Simulation summary

Mg2Pd3Ga in P-3m1 by PET-OMAD-S (machine-learned potential) => minimum optical phonon frequency ω_min at the Γ point (imaginary modes negative) 92.17 cm⁻¹
orthorhombic LaRhIn2 in Cmcm by SevenNet-l3i5 (machine-learned potential) => minimum optical phonon frequency ω_min at the Γ point (imaginary modes negative) 54.61 cm⁻¹
tetragonal Ti3WIr2 in P4/mmm by MACE-MPA-0 (machine-learned potential) => minimum optical phonon frequency ω_min at the Γ point (imaginary modes negative) 77.68 cm⁻¹
monoclinic Ti2Pt3 in C2/m by PBEsol => minimum optical phonon frequency ω_min at the Γ point (imaginary modes negative) 100.5 cm⁻¹
hexagonal Na2Cs in P6_3/mmc by PBEsol => minimum optical phonon frequency ω_min at the Γ point (imaginary modes negative) 24.10 cm⁻¹
LaRhAl4Si2 in P4/mmm by PET-OMAD-S (machine-learned potential) => minimum optical phonon frequency ω_min at the Γ point (imaginary modes negative) -128.3 cm⁻¹
tetragonal B2AsN in P-4m2, (001) in-plane biaxial strain of +0.5% by HSE06 => minimum optical phonon frequency ω_min at the Γ point (imaginary modes negative) 332.6 cm⁻¹
cubic Co3PtN in Pm-3m, biaxially strained by +2% in the (001) plane, cell otherwise fixed by SevenNet-0 (machine-learned potential) => minimum optical phonon frequency ω_min at the Γ point (imaginary modes negative) 93.03 cm⁻¹
hexagonal LaScO3 in P6_3/mmc by r2SCAN => minimum optical phonon frequency ω_min at the Γ point (imaginary modes negative) 78.83 cm⁻¹, direction-averaged optical dielectric constant 4.113, mean long-wavelength refractive index 2.028, signed birefringence (n_ε − n_ω) 0.036 [measured: LaScO3 (Pnma): refractive index = 2.15 (film, ellipsometry at 400 nm)]
trigonal AsSeCl in P3m1, pressure: 1 GPa by rVV10 => minimum optical phonon frequency ω_min at the Γ point (imaginary modes negative) 105.4 cm⁻¹
Rb2NaZnF6 in Fm-3m, on the lattice of K2NaZnF6 by PBEsol => minimum optical phonon frequency ω_min at the Γ point (imaginary modes negative) 90.31 cm⁻¹
rhombohedral NiZrO3 in R-3, (10-10) in-plane biaxial strain of +1.5% by rigid-ion Morse (force field) => minimum optical phonon frequency ω_min at the Γ point (imaginary modes negative) 136.2 cm⁻¹
hexagonal Ca3NSb in P6_3/mmc by PBEsol => minimum optical phonon frequency ω_min at the Γ point (imaginary modes negative) 62.14 cm⁻¹
orthorhombic La2Ag2Al in Immm by PBEsol => minimum optical phonon frequency ω_min at the Γ point (imaginary modes negative) 57.45 cm⁻¹
orthorhombic MgScPt in Cmcm, (001) in-plane biaxial strain of -3% by HSE06 => minimum optical phonon frequency ω_min at the Γ point (imaginary modes negative) 64.78 cm⁻¹
cubic Cu2Ge in Fm-3m by PBEsol => minimum optical phonon frequency ω_min at the Γ point (imaginary modes negative) 149.6 cm⁻¹